According to r²SCAN, orthorhombic ZnSr₄O₅ in Pca2₁ has a mean atomic volume of 16.2 Å³/atom.
According to r2SCAN+U, rhombohedral Zn₂Ni₂O₅ in R-3m has a mean atomic volume of 9.6 Å³/atom.
At the r²SCAN level, orthorhombic CuCo₂Ge₃ in Pmc2₁ shows a mean atomic volume of 13.5 Å³/atom.
Measurements on Ga2S3 (Cc) find a volume of 21.34 Å³/atom (294 K, diffraction). According to r2SCAN+rVV10, orthorhombic Ga₂S₃ in Cmc2₁ (spin-restricted) has a mean atomic volume of 21.6 Å³/atom.
Experimentally, CuF2 (P21/c) has a volume of 11.57 Å³/atom (diffraction). According to r²SCAN, orthorhombic CuF₂ in Pbca has a mean atomic volume of 11.0 Å³/atom.
Experiment gives AlLaSi2 (P-3m1) a volume of 21.80 Å³/atom (diffraction). At the r²SCAN level, hexagonal AlLaSi₂ in P-6m2 shows a mean atomic volume of 23.1 Å³/atom.
At the r2SCAN+U level, trigonal Sc₆CoCu₅O₁₃ in P3m1 shows a mean atomic volume of 12.4 Å³/atom.
At the r²SCAN level, monoclinic InGe₃N₃ in P2₁/m shows a mean atomic volume of 15.7 Å³/atom.
At the r2SCAN+rVV10 level, tetragonal V₂NbLaSe₅ in P4/nbm shows a mean atomic volume of 21.3 Å³/atom.
At the r²SCAN level, monoclinic Ca₂C₃ in C2/m shows a mean atomic volume of 14.6 Å³/atom.
At the r²SCAN level, cubic ScCoTe in F-43m shows a mean atomic volume of 18.2 Å³/atom.
According to GGA-PBEsol, rhombohedral VCaN₂ in R-3m has a mean atomic volume of 10.5 Å³/atom.
According to r²SCAN, Na5RuO4 in C2/m has a mean atomic volume of 14.3 Å³/atom.
According to r2SCAN+rVV10, triclinic WAu₂SiTe₅ in P-1 has a mean atomic volume of 27.6 Å³/atom.
According to r²SCAN, cubic OsTaAs in F-43m has a mean atomic volume of 17.9 Å³/atom.
At the r²SCAN level, Ba2OsC2 in I4/mmm shows a mean atomic volume of 25.2 Å³/atom.
According to r2SCAN+rVV10, monoclinic TiAl₂AuS₅ in C2/m has a mean atomic volume of 20.1 Å³/atom.
At the r2SCAN+U level, orthorhombic WTi₂O₆ in Pmn2₁ shows a mean atomic volume of 10.8 Å³/atom.
At the r²SCAN level, orthorhombic Cu₃SiO₃ in Pmc2₁ shows a mean atomic volume of 13.3 Å³/atom.
At the r²SCAN level, Ti11Ni9Pt4 in C2/c shows a mean atomic volume of 13.8 Å³/atom.
At the r2SCAN+U level, monoclinic HfMnLaO₅ in Pc shows a mean atomic volume of 13.2 Å³/atom.
When CrPO4 (Imma) is measured, the volume is 11.74 Å³/atom (diffraction). According to r2SCAN+U, beta-CrPO₄ in Cmcm has a mean atomic volume of 10.3 Å³/atom.
At the r²SCAN level, trigonal AlGaZnO₄ in P3m1 shows a mean atomic volume of 10.1 Å³/atom.
At the r²SCAN level, monoclinic RuIn₂SrO₆ in P2₁ shows a mean atomic volume of 12.4 Å³/atom.